| Compound | Symmetry | Case | lab value | Theory | Result |
|---|---|---|---|---|---|
| Pd8Zr | I4/mmm | - | - | DFT (PBEsol) | elastic constant C33 247.7 GPa; elastic constant C44 97.89 GPa; highest Gamma-point phonon wavenumber of the calculated cell 203.2 cm-1; Poisson's ratio (Hill) 0.346; longitudinal wave velocity of the polycrystalline aggregate 4.994 km/s; S-wave velocity of the polycrystalline material 2.423 km/s |
| AlSi5Mo2Ru4 | I4/mmm | - | - | DFT (PBEsol) | elastic constant C33 406.2 GPa; elastic constant C44 100.8 GPa; Poisson's ratio (Hill) 0.321; longitudinal wave velocity of the polycrystalline aggregate 6.863 km/s; S-wave velocity of the polycrystalline material 3.525 km/s; θ_D from elastic constants 501.6 K |
| Cu2LaSrSb2 | P-3m1 | - | - | DFT (PBEsol) | elastic constant C33 82.24 GPa; elastic constant C44 38.57 GPa; Drude plasma energy ħω_p averaged over directions 2.463 eV; in-plane Drude plasma frequency 2.912 eV; intraband plasma energy for polarisation parallel to the c axis 1.114 eV; directionally averaged resistivity–mean free path product 31.86 10⁻¹⁶ Ω m² |
| α-MgH2 | - | under an applied pressure of 3 GPa | - | DFT (PBEsol) | elastic constant C33 149.2 GPa; elastic constant C44 39.89 GPa; Poisson's ratio (Hill) 0.321; longitudinal wave velocity of the polycrystalline aggregate 7.929 km/s; S-wave velocity of the polycrystalline material 4.074 km/s; θ_D from elastic constants 641.7 K |
| Al2Sc4CN | P-3m1 | - | - | DFT (PBEsol) | elastic constant C33 210.1 GPa; elastic constant C44 61.45 GPa; Poisson's ratio (Hill) 0.229; longitudinal wave velocity of the polycrystalline aggregate 7.636 km/s; S-wave velocity of the polycrystalline material 4.527 km/s; θ_D from elastic constants 586.8 K |
| Al3AgSc4 | I4/mmm | - | - | HSE06 hybrid DFT | elastic constant C33 91.62 GPa; elastic constant C44 83.44 GPa; Poisson's ratio (Hill) 0.299; longitudinal wave velocity of the polycrystalline aggregate 5.858 km/s; S-wave velocity of the polycrystalline material 3.139 km/s; θ_D from elastic constants 386.6 K |
| Sc4C2SSe | P-6m2 | - | - | DFT (PBEsol) | elastic constant C33 264.2 GPa; elastic constant C44 96.52 GPa; Poisson's ratio (Hill) 0.212; longitudinal wave velocity of the polycrystalline aggregate 7.705 km/s; S-wave velocity of the polycrystalline material 4.655 km/s; θ_D from elastic constants 616.5 K |
| InAu5 | P-62m | - | - | DFT (PBEsol) | elastic constant C33 194.2 GPa; elastic constant C44 24.11 GPa; Poisson's ratio (Hill) 0.431; longitudinal wave velocity of the polycrystalline aggregate 3.247 km/s; S-wave velocity of the polycrystalline material 1.129 km/s; θ_D from elastic constants 147.0 K |
| InSiS3 | P-31m | - | - | HSE06+D3(BJ) | elastic constant C33 43.83 GPa; elastic constant C44 9.53 GPa; highest Gamma-point phonon wavenumber of the calculated cell 611.1 cm-1; Poisson's ratio (Hill) 0.261 |
| TaBaNO2 | P4mm | - | - | DFT (PBEsol) | elastic constant C33 140.6 GPa; elastic constant C44 105.4 GPa; Poisson's ratio (Hill) 0.230; longitudinal wave velocity of the polycrystalline aggregate 5.609 km/s; S-wave velocity of the polycrystalline material 3.322 km/s; θ_D from elastic constants 455.9 K |
| YMg2SbO6 | R3 | - | - | DFT (PBEsol) | elastic constant C33 220.8 GPa; elastic constant C44 82.91 GPa; Poisson's ratio (Hill) 0.270; longitudinal wave velocity of the polycrystalline aggregate 7.005 km/s; S-wave velocity of the polycrystalline material 3.930 km/s; θ_D from elastic constants 573.7 K |
| Bi2ZnMg2 | P3m1 | - | - | DFT (PBEsol) | elastic constant C33 68.60 GPa; elastic constant C44 14.18 GPa; Poisson's ratio (Hill) 0.343; longitudinal wave velocity of the polycrystalline aggregate 3.034 km/s; S-wave velocity of the polycrystalline material 1.484 km/s; θ_D from elastic constants 167.3 K |
| CdScCsF6 | P312 | - | - | DFT (PBEsol) | elastic constant C33 25.87 GPa; elastic constant C44 9.66 GPa; Poisson's ratio (Hill) 0.339; longitudinal wave velocity of the polycrystalline aggregate 3.307 km/s; S-wave velocity of the polycrystalline material 1.633 km/s; θ_D from elastic constants 200.5 K |
| Ag2B | P6_3/mmc | - | - | DFT (PBEsol) | elastic constant C33 191.8 GPa; elastic constant C44 58.70 GPa; Poisson's ratio (Hill) 0.364; longitudinal wave velocity of the polycrystalline aggregate 4.431 km/s; S-wave velocity of the polycrystalline material 2.050 km/s; θ_D from elastic constants 287.4 K |
| Al2CuNi2 | P3m1 | - | - | DFT (PBEsol) | elastic constant C33 302.4 GPa; elastic constant C44 39.76 GPa; Drude plasma energy ħω_p averaged over directions 6.149 eV; in-plane Drude plasma frequency 6.750 eV; intraband plasma energy for polarisation parallel to the c axis 4.726 eV; directionally averaged resistivity–mean free path product 8.159 10⁻¹⁶ Ω m² |
| Ni3RhLu2 | R-3m | - | - | DFT (PBEsol) | elastic constant C33 244.3 GPa; elastic constant C44 58.80 GPa; Poisson's ratio (Hill) 0.331; longitudinal wave velocity of the polycrystalline aggregate 4.467 km/s; S-wave velocity of the polycrystalline material 2.247 km/s; θ_D from elastic constants 305.8 K |
| HgTe | P3_221 | - | HgTe (F-43m): Poisson's ratio 0.344 (isotropic average of measured elastic constants), longitudinal speed of sound 2.76 km/s (298 K), Debye temperature 147.5 K | r2SCAN meta-GGA | elastic constant C33 36.10 GPa; elastic constant C44 14.95 GPa; Poisson's ratio (Hill) 0.214; longitudinal wave velocity of the polycrystalline aggregate 1.803 km/s; S-wave velocity of the polycrystalline material 1.087 km/s; θ_D from elastic constants 111.8 K |
| TiNi4 | I4/m | - | - | HSE06 hybrid DFT | elastic constant C33 250.2 GPa; elastic constant C44 100.5 GPa; Poisson's ratio (Hill) 0.362; longitudinal wave velocity of the polycrystalline aggregate 5.877 km/s; S-wave velocity of the polycrystalline material 2.736 km/s; θ_D from elastic constants 409.1 K |
| Os3As2 | P-3m1 | - | - | r2SCAN meta-GGA | elastic constant C33 275.9 GPa; elastic constant C44 94.32 GPa; Poisson's ratio (Hill) 0.361; longitudinal wave velocity of the polycrystalline aggregate 4.694 km/s; S-wave velocity of the polycrystalline material 2.190 km/s; θ_D from elastic constants 294.0 K |
| GaCdBa | P6_3/mmc | - | - | HSE06 hybrid DFT | elastic constant C33 31.39 GPa; elastic constant C44 18.60 GPa; Poisson's ratio (Hill) 0.247; longitudinal wave velocity of the polycrystalline aggregate 3.078 km/s; S-wave velocity of the polycrystalline material 1.784 km/s; θ_D from elastic constants 187.9 K |
| AlGaIn2As4 | P-4m2 | - | - | r2SCAN meta-GGA | elastic constant C33 98.49 GPa; elastic constant C44 46.80 GPa; Poisson's ratio (Hill) 0.267; empirical Vickers hardness estimate 5.493 GPa; longitudinal wave velocity of the polycrystalline aggregate 4.740 km/s; S-wave velocity of the polycrystalline material 2.672 km/s |
| SnZrS2Te2 | P3m1 | - | - | rVV10 | elastic constant C33 29.36 GPa; elastic constant C44 7.95 GPa; Poisson's ratio (Hill) 0.337 |
| NiZrSi | P4/nmm | - | - | DFT (PBEsol) | elastic constant C33 308.7 GPa; elastic constant C44 97.24 GPa; Drude plasma energy ħω_p averaged over directions 3.118 eV; in-plane Drude plasma frequency 3.406 eV; intraband plasma energy for polarisation parallel to the c axis 2.445 eV; directionally averaged resistivity–mean free path product 16.82 10⁻¹⁶ Ω m² |
| CuNiSr2P2 | P-6m2 | - | - | HISS | elastic constant C33 126.8 GPa; elastic constant C44 43.26 GPa; Poisson's ratio (Hill) 0.266; longitudinal wave velocity of the polycrystalline aggregate 5.258 km/s; S-wave velocity of the polycrystalline material 2.970 km/s; θ_D from elastic constants 361.2 K |